Computed values

- WMoN2 (P-6m2): TM formation energy -0.3 eV/atom
- NaScPb2O6 (R3): WC (remark: doubtful) mh* (harmonic average over directions) 3.278 m₀
- C9H8ClNO3 (P-1): DD-RSH-CAM calculated lowest direct band-gap energy E_dir 6.348 eV
- Se (C2/m): r2SCAN+D3(BJ) mean atomic volume 27 Å^3/atom; vs observed: Se (P21/c): volume = 30.13 Å³/atom (diffraction)
- calcite-type gallium orthoborate, keeping the IrBO3 lattice: DFT-r2SCAN median optical transition energy 11.14 eV
- stannic sulfide (P-6m2): rev-vdW-DF2 reflectance R at λ = 589 nm 28.42 %, index of refraction at 589 nm 2.927, index of refraction at 193 nm 1.546, extinction coefficient k at 193 nm 2.820; vs observed: SnS2 (P-3m1): refractive index = 2.16 (at 589 nm, least principal value)
- W5Te8 (C2/m), ε_[001] = -0.75%, uniaxial: PET-OMat-S (machine-learned potential) E_strain 0.417 meV atom⁻¹, uniaxial stress σ (positive in tension) -0.730 GPa
- cinnabar-type HgSe (P3221), +1.2% shear strain between [11-20] and [1-100]: r2SCAN+rVV10 calculated band gap 1.0 eV; vs observed: unstrained HgSe (F-43m): band gap = 0.0 eV (zero-gap material)
- InB3N3Sb (Cm): OFR2 average DOS within approximately ±0.2 eV of the Fermi level 0.184 states/eV per atom
- NaAu3GeTe4 (P-43m): rMS-RPBEl formation energy 0.0 eV/atom
- chalcopyrite-type zinc tin diphosphide: DFT-PBEsol mean atomic volume 22 Å^3/atom
- Pb3ZnTaNbO9 (P3m1): MACE-MPA-0 (machine-learned potential) (remark: without LO-TO splitting) highest phonon wavenumber at q = 0 (without LO–TO splitting) 756 1/cm
- Hf2NbS3Te3 (P3m1): rev-vdW-DF2 average DOS within approximately ±0.2 eV of the Fermi level 0.528 states/eV per atom
- Sr4Al5Sn (Amm2): DFT-r2SCAN θD from elastic constants 307.1 K
- Sr2NiO3I (P4/nmm): DFT-PBEsol formation energy -2.0 eV/atom
- CrSn12 (Im-3): SevenNet-l3i5 (machine-learned potential) mean atomic volume 27 Å^3/atom